Computed values

[PET-MAD-S 1.6 (machine-learned potential)] Ti2SiGe (space group Pmma) (remark: doubtful: it relaxed to a cell whose proportions differ from the given one's by over 8%): energy of formation = -0.42 eV/atom
[PBEsol+D3] SrZn2As2 (space group P-3m1): energy of formation = -0.64 eV/atom
[LDA] PbSi4C3Ge2 (space group P3m1) (remark: doubtful: it includes the strain energy of another functional's geometry): energy of formation = 0.16 eV/atom
[r2SCAN+rVV10] CoAgGaSb (space group Pmn21) (remark: doubtful: it includes the strain energy of another functional's geometry): energy of formation = 0.17 eV/atom
[PBE] FeCo2Pt (space group Pmmm) (remark: doubtful: it includes the strain energy of another functional's geometry): energy of formation = -0.03 eV/atom
[PBE] wurtzite GaSb, started as wurtzite: energy of formation = -0.15 eV/atom; vs lab value: GaSb (F-43m): formation enthalpy = -41.9 kJ/mol
[PBEsol] NbW4C5 (space group P-6m2): energy of formation = -0.23 eV/atom
[PBEsol] SrMgHfPbO6 (space group Pmm2): energy of formation = -2.36 eV/atom
[PET-OMat-S (machine-learned potential)] TiPdGe (space group P-62m): energy of formation = -0.67 eV/atom
[PBEsol] LaYAl2O6 (space group Fm-3m): energy of formation = -3.39 eV/atom
[r2SCAN+D3(BJ)] Pb2GeSiO8 (space group Cmm2) (remark: doubtful: it includes the strain energy of another functional's geometry): energy of formation = -1.63 eV/atom
[PBE] K2NiF4-type Ca2GeO4 (space group I4/mmm) (remark: doubtful: it includes the strain energy of another functional's geometry): energy of formation = -2.42 eV/atom